Calculations on RbRuO3 (R-3m) with PBEsol yield a ΔEf of -1.30 eV/atom. With PBEsol, we obtain for Rh7Ni2 (P-31m) a cell volume per atom of 12.9 Å^3/atom. With PBEsol, we obtain for Mn3Ni5 (Cmmm) (-1% uniaxial strain along [010]) an a of 6.733 Å, a length of lattice vector b of 7.247 Å, a lattice parameter c of 3.693 Å, a density ρ of 8.446 g/cm3, an average distance from each atom to its closest neighbor of 2.447 Å and a minimum first-shell coordination distance d_min of Ni of 2.429 Å. With PBEsol, we obtain for Sr2CaGa2As4 (C2/m) a mean density of states in a window of roughly ±0.2 eV centred on EF of 0.124 states/eV per atom. Calculations on Ag5Al4 (Immm) (+2.4% biaxial strain in the (010) plane) with LAK yield a mean density of states in a window of roughly ±0.2 eV centred on EF of 0.335 states/eV per atom. Calculations on Fe2Co3Pt2Ni (I-4m2) with PET-OMat-S (machine-learned potential) yield a C44 of 124.4 GPa, a Poisson's ratio (Voigt–Reuss–Hill average) of 0.263, a longitudinal wave speed cL in a polycrystal of 4.646 km s⁻¹, a polycrystalline transverse sound velocity of 2.636 km s⁻¹ and a Debye temperature from elastic wave velocities of 377.1 K. Calculations on CaNi2Pd2Al6 (Amm2) with HISS yield a mean density of states in a window of roughly ±0.4 eV centred on EF of 0.294 states/eV per atom. Calculations on Cs2RbZn12As9 (Cmmm) with PBEsol yield a ΔEf of -0.27 eV/atom. Calculations on SrLa2PbO6 (R-3) with MACE-MPA-0 (machine-learned potential) yield a frequency of the lowest Γ-point optical mode (negative values denote imaginary frequencies) of 104.3 cm⁻¹. Calculations on Cs2PdS2 (Immm) with SevenNet-l3i5+D3(BJ) (machine-learned potential) yield a frequency of the lowest Γ-point optical mode (negative values denote imaginary frequencies) of 47.48 cm⁻¹. Calculations on VCu3 (Fm-3m) with r²SCAN yield a ΔEf of 0.16 eV/atom. With TM, we obtain for Au3In4 (C2/m) a mean density of states in a window of roughly ±0.2 eV centred on EF of 0.352 states/eV per atom. With PBEsol, we obtain for TaRuCoAl9 (R3) a ΔEf of -0.24 eV/atom. Calculations on CoB (I41/amd) with HSE06 yield a cell volume per atom of 7.5 Å^3/atom. Experimentally, CoB (Pnma) has a volume of 7.86 Å³/atom (diffraction). With LDA, we obtain for CSe2 (P42/mnm) (at 3 GPa) (remark: without LO-TO splitting) a highest optical phonon frequency at Γ of 1298 cm⁻¹. Calculations on Zr2Fe3Ni (R-3m) with EAM (force field) (remark: not the ground state) yield a C44 of 92.65 GPa, a Poisson's ratio (Voigt–Reuss–Hill average) of 0.292, a longitudinal wave speed cL in a polycrystal of 6.145 km s⁻¹, a polycrystalline transverse sound velocity of 3.330 km s⁻¹ and a Debye temperature from elastic wave velocities of 463.1 K. With SevenNet-l3i5 (machine-learned potential), we obtain for Rh2NiAl4 (R-3m) (-4.5% biaxial strain in the (0001) plane) an E(ε) − E(0) of 39.98 meV/atom and an average in-plane normal stress (+ tensile, − compressive) of -9.900 GPa. With PET-OMat-S (machine-learned potential), we obtain for RuTi2O6 (P312) (-0.75% biaxial strain in the (0001) plane) an E(ε) − E(0) of 1.150 meV/atom and an average in-plane normal stress (+ tensile, − compressive) of -2.325 GPa. With HSE06, we obtain for RbMg4As3 (P4/mmm) a ΔEf of -0.76 eV/atom. Calculations on Hg2GeSiP4 (I-4) with SG4 yield a ΔEf of -0.03 eV/atom. Calculations on Sc2Zr3Co2 (C2/m) with PET-OMat-S (machine-learned potential) yield a ΔEf of -0.23 eV/atom. Calculations on Cs2Rb2Mg4Sb3As (I4mm) (on the lattice of Cs2K2Mg4Sb3As) with HSE06 yield an average distance from each atom to its closest neighbor of 3.110 Å and a mean bond length between the Rb site and its 8 nearest neighbours of 3.745 Å. Calculations on TaSnSe4 (P-3m1) with v2-sregTM yield a calculated VBM–CBM gap of 0.00 eV. With SCAN, we obtain for Tl2SeCl4Br2 (I4/mmm) (+3% biaxial strain in the (001) plane, other dimensions held) a hole effective mass (harmonic mean over directions) of 2.106 m_e. Calculations on UPtIn (P-62m) (+4.5% biaxial strain in the (10-10) plane, other dimensions held) with PBEsol yield a mean density of states in a window of roughly ±0.2 eV centred on EF of 2.457 states/eV per atom, a spin polarisation in the vicinity of the Fermi level of 78.04 %, a maximum atom-resolved spin moment of 2.107 μ_B, an E(ε) − E(0) of 69.66 meV/atom and an average in-plane normal stress (+ tensile, − compressive) of 10.25 GPa. With MACE-MPA-0 (machine-learned potential), we obtain for MoIr3Co2 (C2/m) a frequency of the lowest Γ-point optical mode (negative values denote imaginary frequencies) of 76.39 cm⁻¹. Calculations on CaMg2S3 (C2/c) with r²SCAN yield a cell volume per atom of 19.5 Å^3/atom. Calculations on Ba2Zr2N5 (P4/mmm) with MACE-MPA-0 (machine-learned potential) yield a bulk modulus K of 97 GPa. With HSE06, we obtain for CaCl2-type SnO2 (Pnnm) a calculated VBM–CBM gap of 2.90 eV. Experiment gives SnO2 (P42/mnm) a band gap of 3.7 eV (n-type). Calculations on Pd2Cu13 (P-1) (+3% biaxial strain in the (001) plane) with PBEsol yield a mean density of states in a window of roughly ±0.4 eV centred on EF of 0.316 states/eV per atom, an E(ε) − E(0) of 11.44 meV/atom and an average in-plane normal stress (+ tensile, − compressive) of 4.333 GPa. With PET-OMAD-S (machine-learned potential), we obtain for Zn6SSe2Te3 (Pmm2) a bulk modulus K of 56 GPa. With HSE06, we obtain for BaTa2Se2S4 (Cm) (at 2 GPa) a distance from tantalum to the furthest atom in its first coordination sphere of 2.821 Å and a volume change of -4.291 %.